First-principles data

DFT-PBEsol predicts that MoNbSSe3 (No. 156) has a DOS near EF (about ±0.2 eV) of 0.511 states/eV per atom. RPA@r2SCAN gives Ti5Ir (Cmmm) a heat of formation of -0.3 eV/atom. DFT (LDA) predicts that In5As3SO2 (No. 25) has an atomic volume of 25 Å^3/atom. hybrid DFT (HSE06) gives Ru2Si3 (I4/mmm) an atomic volume of 13 Å^3/atom. Measurements on Ru2Si3 (P-4c2) find a volume of 13.47 Å³/atom (diffraction).